Simulation summary

crystal & space group & system & experiment & functional & remark & result \\
\hline
orthorhombic tridymite (silicon dioxide) & C222$_{1}$, orthorhombic & (110) surface plane, 4.4 Å thick & SiO2 (amorphous): ionisation energy = 9.4 eV & PBE & - & IP 8.5 eV \\
zincblende indium(III) phosphide & - & (110) surface plane, 8.2 Å thick & electron affinity = 4.4 eV ((110) face, derived from the photoelectric threshold) & PBE+D3 & - & E$_{vac}$ − E$_{CBM}$ 3.8 eV \\
TaNb$_{5}$P$_{6}$ & Imm2, orthorhombic & (010) surface plane, 15.1 Å thick & - & PET-MAD-S 1.6 (machine-learned potential) & - & specific surface energy 2.7 J m-2 \\
Sb$_{2}$SeTe$_{2}$ & R3m, rhombohedral & neutral vacant Se site (Va$_\text{Se}$), supercell of 35 atoms & - & PBE+D3(BJ) & - & mean outward relaxation of the nearest neighbours around the defect -0.099 Å; greatest distance moved by any host atom 0.105 Å \\
C & Fd-3m & - & volume = 5.67 Å³/atom (293 K, diffraction) & r2SCAN+D3(BJ)-ATM & - & mean atomic volume 6 A^3/atom \\
15R-zinc sulphide & - & Bi dopant on a S site (Bi$_\text{S}$) (site 4 of 5), 1/20 substitution & - & r2SCAN+rVV10 & doubtful: it includes the strain energy of another functional's geometry & substitution energy E$_{sub}$ 4.1 eV \\
SnSi$_{2}$C$_{3}$ & P3m1, trigonal & neutral antisite C on the Si sublattice (C$_\text{Si}$) (site 2 of 2), 24-atom supercell, referenced to the pure elements & - & MACE-MPA-0+D3(BJ) (machine-learned potential) & - & energy of formation 4.7 eV \\
In$_{4}$Ga$_{4}$Sb$_{3}$AsBi$_{4}$ & R3m, rhombohedral & - & - & PET-OMAD-S (machine-learned potential) & - & formation energy 0.0 eV/atom \\